Calculated properties

Formula & Symmetry & Case & experimental value & Theory & Remark & Result \\
\hline
tetragonal Ti4RhIn intermetallic & P4/mmm & - & - & MACE-MPA-0 (machine-learned potential) & - & elastic modulus C44 83.48 GPa; Poisson's ratio ν_H in the Hill approximation 0.329; polycrystalline longitudinal sound velocity 5.365 km/s; v_t (polycrystal) 2.708 km/s; Debye temperature derived from elastic moduli 350.8 K \\
trigonal NaMgTeI & P3m1 & - & - & PBEsol & - & directional harmonic mean hole mass ⟨1/m_h*⟩⁻¹ 0.450 m_e; VRH shear modulus G 9.07 GPa; isotropic Young's modulus in the Voigt–Reuss–Hill (VRH) scheme 24.09 GPa; elastic modulus C11 39.98 GPa; elastic modulus C12 16.28 GPa \\
V2Ag & Fmmm & - & - & PET-MAD-S 1.6 (machine-learned potential) & - & K_0 146 GPa \\
orthorhombic W3Ta intermetallic & Ama2 & - & - & optB88-vdW & doubtful: it includes the strain energy of another functional's geometry & enthalpy of formation 0.05 eV atom⁻¹ \\
monoclinic SrGeNb2O8 & C2/m & - & - & PBEsol & - & K_0 50 GPa \\
TiTa2Si2 & P4/mbm & - & - & PET-MAD-S 1.6 (machine-learned potential) & - & V/N 15.3 Å3/atom \\
Al3InSb2Bi2 & Fmm2 & - & - & PBEsol & - & VRH shear modulus G 22.75 GPa; isotropic Young's modulus in the Voigt–Reuss–Hill (VRH) scheme 58.36 GPa; highest Γ-point phonon frequency of the simulation cell 308.8 cm⁻¹; ΔH_mix relative to In2SbBi (P-4m2) and Al2SbBi (P-4m2) 3.246 meV/atom; Poisson's ratio ν_H in the Hill approximation 0.283; polycrystalline longitudinal sound velocity 3.663 km/s \\
hexagonal scandium sulfide (Sc2S) & P63/mmc & in the Sc2Se lattice & - & r2SCAN & - & average nearest-neighbor distance 2.690 Å; mean distance d_avg of the 6 nearest atoms from the S site 2.690 Å \\
tetragonal Zr2PdBi3 intermetallic & P-4m2 & - & - & r²SCAN+SOC & - & enthalpy of formation -0.36 eV atom⁻¹ \\
orthorhombic GeSi4C & Imm2 & - & - & PET-OMat-S (machine-learned potential) & without LO-TO splitting & maximum zone-center phonon frequency (no LO-TO splitting) 573 cm⁻¹ \\
half-Heusler TaFeSb & F-43m & +2.4% (111) biaxial strain, out-of-plane dimension fixed & - & LDA & - & calculated direct band gap 1.482 eV \\
orthorhombic V2Ru2Pt3Au intermetallic & Fmmm & - & - & r2SCAN & doubtful & average distance from Au to its 12 nearest neighbors 2.742 Å \\
orthorhombic strontium manganese oxide (Sr2MnO3) & Immm & uniaxially strained by +1% along [010] & - & HSE06 & doubtful: the k-mesh, or the interpolation on it, may be too coarse & max. atomic spin moment m_s 3.465 μB \\
InAsO4 & I-4 & - & - & revTPSS & - & calculated direct band gap 3.550 eV \\
orthorhombic BaAg2SiS4 & I222 & - & BaAg2SiS4 (tetragonal, I-42m): band gap = 2.2 eV & HSE06 & doubtful & calculated bandgap energy 2.04 eV \\
tetragonal cadmium silver tin sulfide (CdAg2SnS4) & I-4 & - & CdAg2SnS4 (phase not stated): formation enthalpy = -383.3 kJ/mol (298 K) & HSE06 & - & enthalpy of formation -0.46 eV atom⁻¹ \\
orthorhombic barium titanium sulfide (BaTiS3) & Cmmm & - & BaTiS3 (hexagonal room-temperature phase, P63cm): band gap = 0.3 eV (300 K, scanning tunnelling spectroscopy) & HSE06 & - & calculated bandgap energy 0.59 eV \\
triclinic Al5P2Sb2As & P1 & - & - & PBEsol & - & V/N 24.1 Å3/atom \\
cubic ZrCr2Mn intermetallic & F-43m & - & - & HISS & without LO-TO splitting & maximum zone-center phonon frequency (no LO-TO splitting) 280 cm⁻¹ \\
MgRh2Al & Fm-3m & - & - & r2SCAN & - & K_0 174 GPa \\
TiNbVW & F-43m & +0.75% biaxial strain in the (001) plane & - & vdW-DF3-opt2 & without LO-TO splitting & maximum zone-center phonon frequency (no LO-TO splitting) 236 cm⁻¹ \\
rhombohedral ZnInAsSe & R3m & +1% (0001) biaxial strain & - & r2SCAN & - & V/N 26.2 Å3/atom \\
CrCu3Te3Se & R3m & - & - & PBEsol & - & mean density of states in a window of roughly ±0.4 eV centred on E_F 0.393 states/eV per atom; spin polarization near the Fermi level 80.80 %; VRH shear modulus G 16.70 GPa; isotropic Young's modulus in the Voigt–Reuss–Hill (VRH) scheme 42.85 GPa; highest Γ-point phonon frequency of the simulation cell 305.9 cm⁻¹; max. atomic spin moment m_s 1.418 μB \\
MgZn3Se3Te & Cm & - & - & PBEsol & doubtful & orientationally averaged electronic relative permittivity ε_r,∞ 7.069; n_∞ (orientational average) 2.659 \\